Calculated properties

the (111) Nb surface (t_film = 13.2 Å) was studied in DFT-PBE, where its average DOS within approximately ±0.2 eV of the Fermi level equals 1.250 states/eV per atom.
Within DFT-PBE, the (100) surface of Sc2InN3 (space group C2/m) (13.6 Å film) is found to have a calculated min. direct gap of 0.947 eV.
monoclinic CuAl6 (space group C2/m, No. 12) was studied in DFT (LDA), where its average DOS within approximately ±0.4 eV of the Fermi level equals 0.387 states/eV per atom.
Within revPBE, a (010) surface slab of FeSb2 (~10 Å thick, outermost Sb replaced by As) is found to have an average DOS within approximately ±0.2 eV of the Fermi level of 0.747 states/eV per atom, an electron spin polarization in an energy window around EF of -44.42 % and a largest atomic spin magnetic moment of 2.105 μB.
Within DFT (LDA), the (010) surface of Ni2GeSi (space group Pmc21) (5.7 Å film) is found to have a workfunction of 4.49 eV.
The neutral tungsten vacancy in a sheet of WS2 (36-atom supercell) was studied in DFT-PBE, where its ionization potential equals 5.63 eV.
Within revPBE, a free-standing 2D crystal of CrI2Cl is found to have an ionization potential of 5.87 eV.
Within DFT-PBE, trigonal B19GeAl4Sb24 (space group P3m1, No. 156) is found to have an average DOS within approximately ±0.4 eV of the Fermi level of 0.139 states/eV per atom.
Within PET-OMat-S (machine-learned potential), monoclinic SnGeSb2Te5 (space group Cm, No. 8) is found to have a lowest zone-centre optic mode frequency (negative when imaginary) of -77.35 cm-1.
the (001) pyrite-type PtP2 surface (space group Pa-3, No. 205) (t_film = 8.5 Å) was studied in PET-OMAD-S (machine-learned potential), where its γ_surf equals 1.53 J/m2.
the (100) monoclinic ordered Sc0.6In0.4N surface (space group C2/m, No. 12) (t_film = 9.2 Å) was studied in PBE0+D3(BJ), where its calculated energy gap equals 0.00 eV.
Within PBE+rVV10L, tetragonal HfO2 (space group P42/nmc, No. 137) is found to have a calculated min. direct gap of 4.771 eV. In the lab, HfO2 (phase not stated) shows a smallest direct gap of 5.9 eV.
The neutral oxygen vacancy in ReO3-type WO3 (32-atom supercell) was studied in DFT-PBEsol (remark: doubtful: the moment doesn't fit the electron count, so bands are partly filled on this k-mesh), where its total magnetic moment per cell equals 0.661 μB and its largest atomic spin magnetic moment equals 0.060 μB.
Within DFT (r2SCAN), In substituting for Sn in SnGeTe2 (space group Cm) (1 in 9) is found to have a calculated energy gap between occupied and unoccupied states of 0.000 eV.
Within r2SCAN+D3(BJ), cubic ordered LiAl0.75Ga0.25C (space group P-43m, No. 215) is found to have a hole effective mass (harmonic mean over directions) of 0.493 m_e and an enthalpy of mixing ΔH_mix from the F-43m end members LiGaC and LiAlC of -0.511 meV per atom.
A neutral Zn vacancy (site 5 of 5) in Cd5Zn5S2Te8 (space group P1) (40-atom cell, from the pure elements) was studied in PET-OMAD-S (machine-learned potential), where its formation energy E_f equals 1.90 eV.
A neutral tin-on-germanium antisite in tetragonal La4InSnGe4 (space group P4/m, No. 83) (30-atom supercell) was studied in DFT-PBE, where its max. displacement of host atoms equals 0.094 Å.
the (11-20) hexagonal ZrSiC2 surface (space group P63mc, No. 186) (t_film = 8.2 Å) was studied in DFT-PBEsol (remark: doubtful: the cells may differ in a second way, such as a distortion that only some of them made, so their differences needn't come from the stated change), where its mean distance to the closest neighbouring atom equals 1.925 Å and its minimum atomic pair distance r_min equals 1.781 Å.
Within DFT-PBEsol, a (100) surface slab of InSb (~8 Å thick, outermost Sb replaced by Bi) is found to have an average DOS within approximately ±0.2 eV of the Fermi level of 0.512 states/eV per atom.
Sr substituting for La in CsCl-type LaZn (space group Pm-3m) (1 in 16) was studied in DFT (r2SCAN), where its average DOS within approximately ±0.4 eV of the Fermi level equals 0.906 states/eV per atom.
Within DFT-PBE, the (110) cubic LiNiCdIn surface (space group F-43m, No. 216) (t_film = 6.8 Å) is found to have a γ_surf of 0.83 J/m2.
Within EAM (force field), the (101) tetragonal PtAu surface (space group P4/mmm, No. 123) (t_film = 3.7 Å) is found to have a γ_surf of 1.16 J/m2.
The (100) surface of PtCu2 (space group I4/mmm) (4.1 Å film) was studied in PET-OMat-S (machine-learned potential), where its γ_surf equals 1.85 J/m2.
tetragonal SrTiO3 (space group I4/mcm, No. 140) was studied in DFT-PBEsol, where its average electronic part of the relative permittivity equals 6.368 and its n_avg (long-wavelength limit, mean over directions) equals 2.523. Experimentally, SrTiO3 (Pm-3m) has a refractive index of 2.41 (visible light). Experimentally, SrTiO3 (cubic perovskite, Pm-3m) has an electronic permittivity of 5.1 (single crystal, ellipsometry).
Within DFT-PBE, a free-standing 2D crystal of rhombohedral GeSe (layer count 1) is found to have a hole effective mass (harmonic mean over directions) of 1.642 m_e.
the (010) orthorhombic ordered NbAs0.5P0.5 surface (space group Imm2, No. 44) (t_film = 5.1 Å) was studied in DFT-PBE, where its workfunction equals 4.49 eV.
The (100) surface of GeTiO4 (space group Cmmm) (13.0 Å film) was studied in DFT-PBE, where its ionization potential equals 7.60 eV.
Within DFT-PBEsol, the (010) surface of GeSiN2O (space group Cc) (8.5 Å film) is found to have an electron affinity χ of 4.25 eV.
Within SevenNet-0 (machine-learned potential), the (0001) trigonal Cu2HfP2 surface (space group P-3m1, No. 164) (t_film = 6.1 Å) is found to have a γ_surf of 0.57 J/m2.
the (100) orthorhombic Na2MgCl4 surface (space group Pbam, No. 55) (t_film = 6.9 Å) was studied in PET-MAD-S 1.6 (machine-learned potential), where its γ_surf equals 0.37 J/m2.
Within DFT (r2SCAN), a neutral aluminum-on-arsenic antisite (site 1 of 6) in triclinic In5AlAs6 (space group P1, No. 1) (36-atom supercell, referenced to the pure elements) is found to have a formation energy E_f of 3.08 eV.
Within DFT (r2SCAN), trigonal KTlTiF6 (space group P3m1, No. 156) is found to have a formation energy from the elements of -3.26 eV/atom.